Simulation summary

compound  symmetry  system  functional  remark  result  experimental value
MgGa₂GeN₄  No. 121  -  DFT (PBEsol)  -  lowest optical phonon frequency at Γ (imaginary shown as negative) 201.5 cm-1; mean clamped-ion dielectric constant 5.595; long-wavelength refractive index n∞ averaged over polarisation directions 2.365  -
zirconium monotelluride  No. 129  under biaxial strain of +1.2% in the (001) plane  optB88-vdW  -  average volume per atom 26.8 A^3/atom  unstrained ZrTe (P-6m2): volume = 23.63 Å³/atom (diffraction)
CaAsN  No. 11  -  rev-vdW-DF2  -  heat of formation -0.72 eV atom⁻¹  -
Mg₂ScCu  No. 216  -  DFT (r2SCAN)  -  theoretical band gap 0.00 eV  -
lithium metaaluminate  No. 156  -  DFT (r2SCAN)  -  heat of formation -2.98 eV atom⁻¹  LiAlO2 (phase not stated): formation enthalpy = -1189.6 kJ/mol (298 K)
thortveitite-type scandium disilicate  -  under 12 GPa pressure  hybrid DFT (HSE06)  -  theoretical band gap 6.66 eV  -
Mg₃CdO₂S₂  No. 5  at the lattice parameters of Mg₃ZnO₂S₂  DFT (r2SCAN)  -  mean NN distance 2.087 Å; ⟨dNN⟩ (Cd site, 2-fold coordination) 2.191 Å  -
LaAu₅  No. 123  -  optB88-vdW  -  average volume per atom 21.0 A^3/atom  -
Sr₄SbTe₂Cl  No. 139  under biaxial strain of -1.2% in the (100) plane  SevenNet-0+D3(BJ) (machine-learned potential)  -  strain energy per atom 2.480 meV atom⁻¹; mean in-plane stress σ∥ (positive = tensile) -0.973 GPa  -
Cs4PI  R-3m  -  PET-OMat-S (machine-learned potential)  -  polycrystalline shear modulus in the Voigt-Reuss-Hill approximation 2.03 GPa; E_VRH 5.48 GPa; elastic stiffness constant C11 10.69 GPa; elastic stiffness constant C12 6.62 GPa; elastic stiffness constant C13 3.85 GPa; elastic stiffness constant C33 7.61 GPa  -
Nb₂AlC MAX phase  No. 194  -  DFT (r2SCAN)  -  lattice parameter a 3.104 Å; c 13.94 Å; volumetric mass density 6.417 g cm⁻³; mean NN distance 2.355 Å  a = 3.107, c = 13.888 Å (polycrystal, aluminium-poor samples), density = 6.5 g/cm³ (theoretical density from lattice parameters)
YCo2B2  I4/mmm  -  DFT (r2SCAN)  -  300 K lattice-scattering resistivity in the basal plane 14.82 μΩ-cm; phonon-limited resistivity along the c axis at 300 K 9.576 μΩ-cm; electron-phonon coupling constant λ 0.230; mean free path le of conduction electrons at 300 K 12.27 nm  -
LaCoH₆  No. 166  -  DFT (PBEsol)  without LO-TO splitting  highest-frequency Γ mode without LO–TO splitting 1925 cm-1  -
MgCd2Se2Te  Cm  -  DFT (r2SCAN)  -  lowest optical phonon frequency at Γ (imaginary shown as negative) 41.01 cm-1; average lattice thermal conductivity at 300 K 4.797 W/(m·K); directionally averaged lattice thermal conductivity at 300 K without isotope scattering 4.890 W/(m·K)  -
titania(B)  No. 12  -  Buckingham (force field)  -  relative energy (anatase structure taken as zero) 53.23 meV atom⁻¹  -
Cu₂TlAlSeS₃  No. 1  -  DFT (LDA)  -  average volume per atom 20.2 A^3/atom  -
YAsO₂S  No. 156  -  DFT (PBEsol)  -  average volume per atom 15.0 A^3/atom  -
AgAuCdSiS₄  No. 82  -  DFT (PBEsol)  -  electron effective mass m* 0.12 m_e  -
BaGa₅  No. 191  -  OFR2  -  average volume per atom 21.7 A^3/atom  -
tetradymite-type Sb₂SeTe₂  -  -  vdW-DF3-opt2  -  theoretical band gap 0.00 eV  band gap = 0.34 eV (296 K, optical transmission)
ordered Zr₀.₅Ti₁.₅N  No. 38  -  hybrid DFT (HSE06)  -  heat of formation -1.36 eV atom⁻¹  -
3R-silver indium oxide  -  ε_[11̄00] = -2.4%, uniaxial  optB86b-vdW  -  average volume per atom 14.8 A^3/atom  unstrained AgInO2 (R-3m): volume = 14.63 Å³/atom (diffraction)
Co₃Ag₂Ru₃  No. 156  -  PET-OMat-S (machine-learned potential)  not the ground state  heat of formation 0.27 eV atom⁻¹  -
Nb₈Hf  No. 139  -  GFN1-xTB (tight binding)  -  lowest optical phonon frequency at Γ (imaginary shown as negative) 53.90 cm-1  -
ordered Si₀.₅Ge₀.₅  No. 69  under 1 GPa pressure  hybrid DFT (HSE06)  -  theoretical minimum direct band gap 0.746 eV  -
MoNbPd4  Pmmm  -  r2SCAN+SOC  -  theoretical band gap 0.00 eV  -
ScTaAu8  P4/m  -  SG4  -  electronic DOS in a window of about ±0.4 eV centered on the Fermi energy 0.377 states/eV per atom; highest phonon frequency at q = 0 for the cell used in the calculation 233.5 cm-1  -
ZrTiN  Cmmm  -  DFT (PBEsol)  -  B0 201 GPa  -
Hf₂Al  No. 189  -  PET-MAD-S 1.6 (machine-learned potential)  -  B0 97 GPa  -
Y2In3Ga3N8  P3m1  -  DFT (PBEsol)  -  heat of formation -0.50 eV atom⁻¹  -
zinc cyanamide  No. 122  ε_[110] = -1.5%, uniaxial  hybrid DFT (HSE06)  -  average volume per atom 13.3 A^3/atom  unstrained ZnCN2 (I-42d): volume = 13.16 Å³/atom (293 K, diffraction)
ordered In₀.₅Sc₀.₅N  No. 122  -  DFT (r2SCAN)  -  theoretical minimum direct band gap 2.702 eV  -